| crystal | space group | system | experiment | functional | result |
|---|---|---|---|---|---|
| 4H-silicon carbide | - | - | SiC (R3m): volume = 10.33 Å³/atom (diffraction) | LDA | volume 10 Å³/atom |
| cobalt monogermanide (CoGe) | F4̄3m | - | - | PW91 | density of states within about 0.2 eV of the Fermi level 0.609 states/eV per atom |
| chromium molybdenum nitride CrMoN₂ | Pmm2 | (001) plane strained biaxially by -1.5%, remaining dimensions unchanged | - | vdW-DF-cx | density of states within about 0.2 eV of the Fermi level 0.590 states/eV per atom; mean Fermi velocity 3.692 10⁵ m/s; energy relative to the unstrained cell 12.60 meV/atom; mean in-plane stress, positive in tension -15.54 GPa |
| In₃Al₄As₃Sb₄ | R3m | - | - | PBE0 | computed smallest direct gap 0.681 eV |